When simple cubic Si ((111) in-plane biaxial strain of +1%) is calculated with GFN1-xTB (tight binding), the near-Fermi-level density of states (DOS, window half-width ≈ 0.2 eV) is 0.635 states/eV per atom, the Fermi velocity averaged over the Fermi surface is 8.017 10⁵ m/s, the strain energy per atom is 2.411 meV atom⁻¹ and the mean biaxial stress (tension positive) is 2.066 GPa. We ran PET-MAD-S 1.6+D3(BJ) (machine-learned potential) on CdS (P63mc, no. 186) ((10-10) in-plane biaxial strain of +1%) and found that its volume per atom is 25.2 A^3/atom. When unstrained CdS (F-43m) is measured, the volume is 24.81 Å³/atom (diffraction). When In2SeS (P-3m1) (+1% biaxial strain in the (0001) plane) is calculated with PBE+D3(BJ), the effective mass of electrons is 0.09 m0. When AlGaN2 (P3m1) is calculated with PBE, the theoretical band gap Eg is 2.69 eV. We ran PBE on Sr2SmIn (Fm-3m) and found that its E_f is -0.09 eV/atom. We ran PBEsol on N4NbZr3 (Pm-3m, no. 221) and found that its volume per atom is 11.5 A^3/atom. When GeOV2 (Cmmm, no. 65) (P = 8 GPa) is calculated with PBEsol, the lattice constant a is 4.917 Å, the lattice constant b is 7.304 Å, the lattice parameter c is 2.581 Å, the mass per unit volume is 6.827 g/cm³, the mean NN distance is 2.091 Å and the shortest bond length from Ge to its first coordination sphere is 2.458 Å. When C2N3Ti5 (R-3m, no. 166) ((0001) in-plane biaxial strain of +2%) is calculated with MACE-MPA-0 (machine-learned potential), the strain energy per atom is 12.64 meV atom⁻¹ and the mean biaxial stress (tension positive) is 10.05 GPa.